Calculated properties

As measured, Ni2B (I4/mcm) has a volume of 8.82 Å³/atom (diffraction). Calculations on Ni2B [I4/mcm] with HSE12s yield a volume of 8.4 Å³ per atom.
Calculations on GaFeMn2 [P4/mmm] with r2SCAN (remark: doubtful: it relaxed to a cell whose proportions differ from the given one's by over 8%) yield an E_f of -0.13 eV/atom.
Experiment gives AlTa3 (phase not stated) a formation enthalpy of -37.2 kJ/mol (298 K, Knudsen effusion mass spectrometry). With SCAN+rVV10, we obtain for AlTa3 [Cmcm] (remark: doubtful: it includes the strain energy of another functional's geometry) an E_f of -0.16 eV/atom.
With PBEsol+DMFT, we obtain for TiHfCSi [Pm] a theoretical E_gap of 0.00 eV.